[r2SCAN+SOC] Si₄TaZr₅ (P4/m), neutral silicon self-interstitial, 30 atoms per supercell, pure elements as reference (remark: doubtful: it includes the strain energy of another functional's geometry): formation energy = 0.59 eV
[BEEF-vdW] Ta5Mo4 (P-3m1), W substituting for Mo (next to 8 Ta), 1 in 16: density of states within about 0.4 eV of the Fermi level = 0.824 states/eV per atom
[BEEF-vdW] ordered Si₂Se₀.₅S₀.₅ (P1̄) (remark: doubtful: the gap is so narrow that the bands may be inverted): mean electron effective mass = 0.33 m_e
[r2SCAN] MnCo4Pd (P2/m): lattice constant a = 4.384 Å, lattice constant b = 2.638 Å, lattice constant c = 6.307 Å
[r2SCAN+SOC] Pd₁₁V(010) slab (Cmmm), 5.8 Å thick film (remark: doubtful: it includes the strain energy of another functional's geometry): surface energy = 1.67 J/m2
[HSE06] S₄Sc₃ (P1̄), chlorine substitutional on sulfur (4-fold site), on 1 of 16 sublattice sites: substitution energy = 0.54 eV
[r2SCAN] orthorhombic CdCu₂GeSe₄, tellurium substitutional on selenium (site 3 of 3), on 1 of 16 sublattice sites: lattice constant a = 8.144 Å, lattice constant b = 6.924 Å, lattice constant c = 6.649 Å, mean distance from the doped site to its 4 nearest neighbours = 2.623 Å, change in volume per atom = 1.427 %
[HSE06] fluorite CaF₂, copper substitutional on calcium, on 1 of 16 sublattice sites (remark: doubtful: the run may have ended in a false, metastable or unconverged electronic or spin state): calculated widest gap near the Fermi level = 5.766 eV, calculated gap between filled and empty levels = 1.863 eV; vs measured: undoped CaF2 (Fm-3m): optical gap 11.11 eV (single crystal, synchrotron normal-incidence reflectance)
[HSE06] InN₇Sc₅Y (Cm), sulfur substitutional on nitrogen (site 3 of 7), on 1 of 28 sublattice sites: calculated widest gap near the Fermi level = 1.503 eV, calculated gap between filled and empty levels = 0.000 eV
[r2SCAN] MoTiV₂ (F4̄3m): lattice constant a = 6.153 Å, density = 7.007 g/cm³, mean distance to the nearest neighbour = 2.664 Å, shortest distance between two atoms = 2.664 Å
[r2SCAN+rVV10] Cl₆CrRbV (P312) (remark: doubtful: it includes the strain energy of another functional's geometry): formation energy = -1.82 eV/atom
[r2SCAN] Ag₄Mg₂Sr(100) slab (I4/mmm), 10.7 Å thick film: mean distance to the nearest neighbour = 2.838 Å, distance between the film's outermost nuclei = 9.807 Å, shortest distance between two atoms = 2.735 Å
[AM05] BRh₆Zn₅(001) slab (Immm), 18.4 Å thick film: density of states within about 0.2 eV of the Fermi level = 0.669 states/eV per atom
[r2SCAN+D3(BJ)] Cu₂HgSe₂SiTe₂(110) slab (Fmm2), 5.9 Å thick film: ionization energy = 5.30 eV
[HSE12s] CInNbTa (P6̄m2): density of states within about 0.4 eV of the Fermi level = 0.353 states/eV per atom
[r2SCAN] MoNbW₂(110) slab (F4̄3m), 9.0 Å thick film: work function = 4.64 eV
[HISS] In2BiS (Fddd): calculated band gap = 0.00 eV
[HISS+SOC] CoIrTa(101̄0) slab (P6₃/mmc), 3.7 Å thick film: work function = 4.18 eV
[HSE06] Ga₂Rh₂Sr(100) slab (I4/mmm), 6.5 Å thick film: calculated band gap = 0.00 eV
[HSE06+D3] I₆Na₂Te (R3̄): density = 4.325 g/cm³, mean distance to the nearest neighbour = 2.998 Å, lattice constant a = 7.741 Å, lattice constant c = 20.76 Å, mean distance from Na to its 6 nearest neighbours = 3.203 Å
[LDA] ZnBr2, neutral Br vacancy in a sheet, 36-atom cell (remark: doubtful): work function = 3.80 eV
[PBEsol] In₃Pd₁₂Sn (P4/mmm), lead substitutional on indium (site 1 of 2), on 1 of 6 sublattice sites: density of states within about 0.4 eV of the Fermi level = 0.695 states/eV per atom
[PBEsol+DMFT] Ni₂PTe₂ (P6₃/mmc): largest lasting moment of a d shell in the paramagnet = 0.053 μB, largest instantaneous moment of a d shell = 1.014 μB
[PBEsol] Hf2TiNbSi8 (C222), neutral Si vacancy (next to 2 Hf, 9 Si and 3 Ti), 36-atom cell, from the pure elements: formation energy = 2.62 eV
[PBEsol] B₄MnTa (P6/mmm), copper substitutional on manganese, on 1 of 8 sublattice sites: density of states within about 0.4 eV of the Fermi level = 0.284 states/eV per atom, spin polarisation near the Fermi level = -5.52 %, net spin moment of the cell = 3.54 μB, largest spin moment on one atom = 2.019 μB
[HSE06] CuLa₄Zn (P4/mmm), cadmium substitutional on copper, on 1 of 4 sublattice sites: substitution energy = -0.29 eV
[r2SCAN] AlAsIn₂Sb₂ (P3m1), silicon substitutional on aluminum (next to 4 Sb), with 25% silicon (remark: doubtful): net spin moment of the cell = 0.199 μB, largest spin moment on one atom = 0.045 μB
[r2SCAN+D3(BJ)] ZrW2O8 (P-3m1), sheet, 1 layer: formation energy = -2.55 eV/atom
[HSE12] Cl₆Li₂Te (P3̄1m), neutral missing chlorine atom, periodic cell with 27 atoms: calculated gap between filled and empty levels = 1.945 eV, net spin moment of the cell = 1 μB, largest spin moment on one atom = 0.376 μB
[PBEsol+DMFT] C₂SV₄Zn (P6̄m2): largest lasting moment of a d shell in the paramagnet = 0.176 μB, largest instantaneous moment of a d shell = 1.811 μB
[PBEsol] Ni₄PtSc₅ (P4/mmm) (remark: without LO-TO splitting): highest zone-center phonon frequency = 289 cm-1
[HSE06] MoSi2-type Ti2Pd (I4/mmm), Ag substituting for Pd, 1 in 9: density of states within about 0.4 eV of the Fermi level = 0.513 states/eV per atom